- gold tin antimonide (AuSn4Sb3) (space group Pmn21, orthorhombic), V_Sn^0 (site 2 of 3), 32-atom cell: DFT-r2SCAN (remark: doubtful: a label or description may not fit the structure that was computed) density of states within about 0.4 eV of the Fermi energy 0.337 states/eV per atom
- Sc2InN3 (space group C2/c), (010) surface, 14.4 Å film: HISS theoretical band gap 1.83 eV
- MoWSi2C4(11-20) slab (space group P3m1, trigonal), 7.7 Å film: r2SCAN+SOC (remark: doubtful: it includes the strain energy of another functional's geometry) surface energy 2.12 J/m²
- SrCa2Zn2 (space group Cmmm), (100) surface, 4.4 Å film: DFT-r2SCAN surface energy 0.62 J/m²
- thortveitite (Sc2Si2O7) (space group C2/m, monoclinic), Sr_Sc, 1 in 6: DFT-HSE06 (remark: doubtful: it includes the strain energy of another functional's geometry) ΔE_sub 4.83 eV
- magnesium cadmium telluride (Mg2Cd3Te5) (space group R3m, rhombohedral), (11-20) surface, 4.6 Å film: DFT-HSE06 theoretical minimum direct band gap 3.064 eV; vs expt.: Cd0.6Mg0.4Te (alloy, F-43m): band gap = 2.35 eV (film, 5 K)
- SnGe3S6SeTe (space group R3m, rhombohedral): DFT-r2SCAN mixing enthalpy with respect to R3m Sn4S6SeTe and R3m Ge4S6SeTe 3.107 meV atom⁻¹
- D022 Al3Nb, In_Al (site 2 of 2), 2.08% In: DFT-r2SCAN density of states within about 0.4 eV of the Fermi energy 0.157 states/eV per atom
- manganese ruthenium antimonide (MnRu2Sb) (space group Fm-3m, cubic), Fe_Mn, 1 in 8: revTPSS (remark: doubtful: it includes the strain energy of another functional's geometry) ΔE_sub 0.43 eV
- lithium ruthenium hydride (Li4RuH6) (space group R-3c, rhombohedral), Ru_Li^0 (8-fold site), 44-atom cell: DD-RSH-CAM theoretical HOMO-LUMO gap 2.634 eV, cell spin magnetic moment 1 Bohr magnetons, largest single-site spin moment (m_max) 0.798 Bohr magnetons
- GaAl3Sb2As2 (space group Amm2, orthorhombic): DFT (LDA) hole effective mass (harmonic mean over directions) 0.153 m0
- La2NiAu3Ge4 (space group P-4m2), neutral Ge vacancy (site 1 of 3), 30-atom cell, from the pure elements: GAM (remark: doubtful: it includes the strain energy of another functional's geometry) E_f 0.06 eV